Simulation summary

Formula  Space group  System  Functional  Remark  Calculated band gap [eV]  experimental value
cubic Sr2Ca6P  Fm-3m  -  r²SCAN  -  0.0  -
trigonal ZrTi2S6  P-31m  -  HSE  -  1.1  -
tetragonal LiTiNb2In2  P4/mmm  -  r²SCAN  -  0.0  -
monoclinic NaSbS2  C2/c  -  HSE  -  1.2  band gap = 1.73 eV (monoclinic, powder, 300 K, UV-Vis diffuse reflectance)
orthorhombic CuPSe  C2221  -  HSE  -  1.1  -
FeOCl-type ZrNI  -  -  an optimally tuned hybrid with spin-orbit coupling  -  2.9  -
monoclinic AgI2  P21/c  -  HSE  -  1.6  -
orthorhombic NbNCl2  Imm2  -  HSE  -  1.5  -
tetragonal CaGeSb2  P4/mmm  -  GGA-PBEsol  -  0.0  -
K2Te3  Immm  start: r²SCAN  GW (G0W0@r2SCAN)  -  1.3  -
tetragonal Mn3GeS4  I4/mmm  -  HSE  -  1.0  -
monoclinic Ba(SeH)2  C2/c  -  HSE  -  3.4  -
elpasolite Cs2NaBiCl6  -  -  HSE  -  4.7  optical gap = 3.42 eV (UV-vis absorption)
WOBr3  Immm  -  HSE  -  1.3  -
NaLi2BrCl2  Cmc21  -  HSE  -  6.2  -
monoclinic Ac2MgSnO6  P21/c  -  r²SCAN  -  4.5  -
ZrICl  P21/m  -  HSE06+D3  -  0.6  -
rhombohedral NaIn(CO3)2  R-3  -  HSE  -  5.4  -
hexagonal Dy3CuSnSe7  P63  -  HSE  4f levels left out  1.9  -
hexagonal Li2O  P63/mmc  -  HSE  -  7.2  Li2O (Fm-3m): band gap = 8.0 eV (single crystal)
hexagonal YGaGe  P-6m2  -  r²SCAN  -  0.0  -
In3Pb  R-3m  -  r²SCAN  -  0.0  -
AlGeSbO6  P312  -  HSE  -  3.5  -
tetragonal RbNaO  P4/nmm  -  r2SCAN+rVV10  -  3.0  -